Simulation summary

Q: What does PBEsol+D3 give for Al2Ge (P63/mmc) (remark: without LO-TO splitting)?
A: The highest phonon wavenumber at q = 0 (without LO–TO splitting) is 409 cm-1.

Q: What does r2SCAN meta-GGA give for Ba2CaZn3O3S3 (R3) (-4.5% biaxial strain in the (0001) plane, other dimensions held) (remark: without LO-TO splitting)?
A: The highest phonon wavenumber at q = 0 (without LO–TO splitting) is 588 cm-1.

Q: What does HSE06 hybrid DFT give for L12 NbRu3 (Pm-3m) (remark: without LO-TO splitting)?
A: The highest phonon wavenumber at q = 0 (without LO–TO splitting) is 212 cm-1.

Task: estimate the GGA-PBEsol result for GaBAs2 (P3m1) (+2.4% biaxial strain in the (0001) plane) (remark: without LO-TO splitting).
Answer: highest phonon wavenumber at q = 0 (without LO–TO splitting) 618 cm-1

Task: estimate the HSE12s result for Na2Ag2Al (Immm) (remark: without LO-TO splitting).
Answer: highest phonon wavenumber at q = 0 (without LO–TO splitting) 283 cm-1

Task: estimate the r2SCAN meta-GGA result for Cr3MnIn2 (P4mm) (remark: doubtful; without LO-TO splitting).
Answer: highest phonon wavenumber at q = 0 (without LO–TO splitting) 209 cm-1

Task: estimate the HSE06 hybrid DFT result for Cu2CdGeS2Se2 (Fmm2) (remark: without LO-TO splitting).
Answer: highest phonon wavenumber at q = 0 (without LO–TO splitting) 359 cm-1

When unstrained InSb (zinc blende, F-43m) is measured, the highest zone-centre phonon is 180 cm⁻¹ (Raman spectroscopy).
Q: What does r2SCAN meta-GGA give for wurtzite InSb (P63mc) (-1.5% biaxial strain in the (0001) plane) (remark: without LO-TO splitting)?
A: The highest phonon wavenumber at q = 0 (without LO–TO splitting) is 182 cm-1.

Q: What does r2SCAN meta-GGA give for V3B4 (Immm) (remark: without LO-TO splitting)?
A: The highest phonon wavenumber at q = 0 (without LO–TO splitting) is 911 cm-1.

Task: estimate the r²SCAN+rVV10 result for Zr2SSeTe2 (P3m1) (-3% biaxial strain in the (0001) plane, other dimensions held) (remark: without LO-TO splitting).
Answer: highest phonon wavenumber at q = 0 (without LO–TO splitting) 312 cm-1

Task: estimate the PET-OMat-S (machine-learned potential) result for GaAl2BSb4 (R3m) (remark: without LO-TO splitting).
Answer: highest phonon wavenumber at q = 0 (without LO–TO splitting) 517 cm-1

Task: estimate the PET-MAD-S 1.6 (machine-learned potential) result for famatinite-type Cu3AsSe4 (+4.5% shear strain between [110] and [001]) (remark: without LO-TO splitting).
Answer: highest phonon wavenumber at q = 0 (without LO–TO splitting) 226 cm-1

Q: What does GGA-PBEsol give for TiRuCN (P-3m1) (remark: without LO-TO splitting)?
A: The highest phonon wavenumber at q = 0 (without LO–TO splitting) is 671 cm-1.

Task: estimate the r²SCAN+D3(BJ)-ATM result for 2H-YCuO2 (P63/mmc) (-1.6% uniaxial strain along [0001]) (remark: without LO-TO splitting).
Answer: highest phonon wavenumber at q = 0 (without LO–TO splitting) 760 cm-1

Q: What does GGA-PBEsol give for Mg6NiPtPd4 (I4/mmm) (-0.8% uniaxial strain along [001]) (remark: without LO-TO splitting)?
A: The highest phonon wavenumber at q = 0 (without LO–TO splitting) is 328 cm-1.

Q: What does PET-OMat-S (machine-learned potential) give for Ti2W2Ru (I4/mmm) (remark: without LO-TO splitting)?
A: The highest phonon wavenumber at q = 0 (without LO–TO splitting) is 334 cm-1.

Task: estimate the r2SCAN meta-GGA result for Sr2HfO4 (Pbam) (+3% biaxial strain in the (001) plane, other dimensions held) (remark: without LO-TO splitting).
Answer: highest phonon wavenumber at q = 0 (without LO–TO splitting) 608 cm-1

Q: What does r2SCAN meta-GGA give for WAl (P-6m2) (remark: without LO-TO splitting)?
A: The highest phonon wavenumber at q = 0 (without LO–TO splitting) is 379 cm-1.

Q: What does HSE06 hybrid DFT give for TaW5 (Cmmm) (at 6 GPa) (remark: without LO-TO splitting)?
A: The highest phonon wavenumber at q = 0 (without LO–TO splitting) is 235 cm-1.

As measured, unstrained CaWO4 (I41/a) has a highest zone-centre phonon of 911 cm⁻¹ (room-temperature Raman scattering).
Task: estimate the r2SCAN meta-GGA result for scheelite CaWO4 (-1% uniaxial strain along [001]) (remark: without LO-TO splitting).
Answer: highest phonon wavenumber at q = 0 (without LO–TO splitting) 926 cm-1

Task: estimate the GGA-PBEsol result for RbBe2BO3F2 (R32) (remark: without LO-TO splitting).
Answer: highest phonon wavenumber at q = 0 (without LO–TO splitting) 1291 cm-1

Task: estimate the GGA-PBEsol result for Li4OBrI (I4mm) (remark: without LO-TO splitting).
Answer: highest phonon wavenumber at q = 0 (without LO–TO splitting) 552 cm-1

Task: estimate the PBE0 result for Al3B2As5 (Imm2) (remark: without LO-TO splitting).
Answer: highest phonon wavenumber at q = 0 (without LO–TO splitting) 622 cm-1

Q: What does PET-OMat-S (machine-learned potential) give for Mg2NiCu (Fm-3m) (remark: without LO-TO splitting)?
A: The highest phonon wavenumber at q = 0 (without LO–TO splitting) is 296 cm-1.